Simulation summary

InPCl$_{8}$ (#82) was studied in r²SCAN+rVV10, where its formation enthalpy equals -1.07 eV atom⁻¹.
Within r2SCAN, Sr4PbO5 (C2/m) is found to have a formation enthalpy of -2.61 eV atom⁻¹.
Within r2SCAN, Be$_{2}$SiC$_{2}$ (#186) is found to have a formation enthalpy of 0.04 eV atom⁻¹.
Within r²SCAN+rVV10, Zn$_{3}$HgMg$_{4}$Te$_{8}$ (#81) is found to have a formation enthalpy of -0.72 eV atom⁻¹.
Within LDA, Sn$_{3}$La (#63) is found to have a formation enthalpy of -0.57 eV atom⁻¹. Measurements on Sn3La (Pm-3m) find a formation enthalpy of -253.6 kJ/mol.
Within r²SCAN+rVV10, Cu$_{3}$PSe$_{2}$S$_{2}$ (#31) is found to have a formation enthalpy of -0.27 eV atom⁻¹.
Zn$_{5}$Ba$_{2}$O$_{7}$ (#36) was studied in r2SCAN, where its formation enthalpy equals -1.92 eV atom⁻¹.
Within r2SCAN, Fe8Sn (R-3) is found to have a formation enthalpy of 0.02 eV atom⁻¹.
Within HSE06, Ni$_{2}$O$_{3}$ (#12) is found to have a formation enthalpy of -1.00 eV atom⁻¹. Experiment gives Ni2O3 (phase not stated) a formation enthalpy of -490 kJ/mol (298 K).
Within r2SCAN, GaZn$_{2}$AgTe$_{4}$ (#121) is found to have a formation enthalpy of -0.45 eV atom⁻¹.
Within r²SCAN+rVV10, CdKCl$_{3}$ (#62) is found to have a formation enthalpy of -1.82 eV atom⁻¹. As measured, CdKCl3 (Pnma) has a formation enthalpy of -844.7 kJ/mol, or -1.751 eV/atom (298 K, quoted from Glushko's handbook).
Ag$_{2}$Na (#227) was studied in r2SCAN, where its formation enthalpy equals -0.07 eV atom⁻¹.
Ti$_{8}$N$_{7}$ (#69) was studied in r2SCAN, where its formation enthalpy equals -1.87 eV atom⁻¹.
Within r2SCAN, Na3HTe (Pnma) is found to have a formation enthalpy of -0.73 eV atom⁻¹.
Within r2SCAN, GaCu$_{2}$Mg (#194) is found to have a formation enthalpy of -0.18 eV atom⁻¹.
Mo$_{2}$ZrO$_{8}$ (#163) was studied in r²SCAN+rVV10, where its formation enthalpy equals -2.54 eV atom⁻¹.